When TiNbAl6 in Cmmm is calculated with PBEsol+SOC, the density of states within about 0.2 eV of the Fermi level is 0.317 states/eV per atom. We ran PET-MAD-S 1.6 (machine-learned potential) on WTaGe2Si2 in P4mm and found that its volume is 14.6 Å³/atom. We ran r2SCAN on cubic ZnS and found that its shear modulus (Hill average) is 34.47 GPa, its Young's modulus (Hill average) is 89.96 GPa, its elastic constant C11 is 103.2 GPa, its elastic constant C12 is 63.76 GPa and its elastic constant C44 is 50.04 GPa. In experiments on it, the shear modulus is 32.3 GPa (sphalerite, isotropic polycrystalline average), the Young's modulus is 73.8 GPa (multispectral grade, hot isostatically pressed), the C11 is 104.6 GPa (single crystal, 300 K), the C12 is 65.3 GPa (single crystal, 300 K) and the C44 is 45.1 GPa (cubic, single crystal, 298 K, adiabatic). When SnSiO4 in Cmmm (-1% uniaxial strain along [100]) is calculated with PBE (remark: without LO-TO splitting), the highest zone-center phonon is 811 cm-1. We ran PBEsol on WTi3Si4 in Pmm2 (-1% biaxial strain in the (010) plane) and found that its volume is 14.3 Å³/atom. We ran PBEsol on YSc2N3 in P-3m1 (remark: doubtful) and found that its elastic constant C44 is 145.9 GPa, its Poisson's ratio (Hill average) is 0.200, its longitudinal speed of sound in a polycrystal is 8.804 km/s, its transverse speed of sound in a polycrystal is 5.389 km/s and its elastic Debye temperature is 769.3 K. We ran PBE on BiTe in Fm-3m (+1% biaxial strain in the (110) plane) and found that its density of states within about 0.2 eV of the Fermi level is 0.838 states/eV per atom, its energy relative to the unstrained cell is 0.532 meV/atom and its mean in-plane stress, positive in tension is 0.371 GPa. When an isolated sheet of MoS2 (-1.6% uniaxial strain in its plane, at right angles to a shortest lattice vector) is calculated with SevenNet-l3i5 (machine-learned potential) (remark: without LO-TO splitting), the highest zone-center phonon is 470 cm-1. When LiCa4GaAs4 in Cm (+2.4% uniaxial strain along [001], other dimensions held) is calculated with PET-OMat-S (machine-learned potential) (remark: without LO-TO splitting), the highest zone-center phonon is 450 cm-1. When HgTiNSb in P3m1 is calculated with CHGNet 0.3.0 (machine-learned potential), the volume is 24.1 Å³/atom. We ran r2SCAN on HfTi3Si2Ge2 in Pm (-0.75% biaxial strain in the (001) plane) and found that its longest distance from Ge to its first shell of neighbours is 2.989 Å and its strain normal to the (001) plane is 0.671 %. We ran PBE on GeSi3 in P3m1 (remark: without LO-TO splitting) and found that its highest zone-center phonon is 481 cm-1. Experimentally, Si0.75Ge0.25 (diamond-type random alloy, Fd-3m) has a highest zone-centre phonon of 502 cm⁻¹ (film, 300 K, Raman scattering). We ran r2SCAN on 211 MAX phase Nb2AlC (at 3 GPa) and found that its density of states within about 0.2 eV of the Fermi level is 0.356 states/eV per atom. We ran PBEsol on Ga3AlSe6 in R3 and found that its density is 5.596 g/cm³, its mean distance to the nearest neighbour is 2.522 Å, its lattice constant a is 6.463 Å, its lattice constant c is 17.47 Å and its mean distance from the Se site to its 4 nearest neighbours is 2.588 Å. We ran LDA on InGa2Sb3 in P3m1 and found that its volume is 29.8 Å³/atom. We ran PBE on Zr5AgSb3 in P63/mcm (+0.8% uniaxial strain along [11-20]) and found that its density of states within about 0.4 eV of the Fermi level is 0.662 states/eV per atom, its energy relative to the unstrained cell is 0.709 meV/atom and its uniaxial stress, positive in tension is 1.345 GPa. When Pt5CoSi2Ge in Amm2 is calculated with PET-OMat-S (machine-learned potential) (remark: without LO-TO splitting), the highest zone-center phonon is 409 cm-1. When In4AlAs2Sb3 in Cm is calculated with PET-OMat-S+D3(BJ) (machine-learned potential), the formation energy is -0.09 eV/atom. When Mo3WSi8 in Immm is calculated with revTPSS, the density of states within about 0.4 eV of the Fermi level is 0.110 states/eV per atom. When Ge2SbGaTe5 in P3m1 is calculated with rev-vdW-DF2, the volume is 28.3 Å³/atom. When Hf2Se3Te in P3m1 is calculated with r²SCAN+D3(BJ), the formation energy is -1.22 eV/atom. When Hg2SeTe in R-3m is calculated with LDA, the density of states within about 0.2 eV of the Fermi level is 0.549 states/eV per atom and the mean Fermi velocity is 6.983 10⁵ m/s. We ran r²SCAN+rVV10 on NiMo in P-6m2 and found that its volume is 13.1 Å³/atom. When InGaO3 in P63/mmc is calculated with PBE+D3(BJ), the shear modulus (Hill average) is 72.35 GPa, the Young's modulus (Hill average) is 190.6 GPa, the elastic constant C11 is 260.3 GPa, the elastic constant C12 is 141.6 GPa and the elastic constant C13 is 123.4 GPa.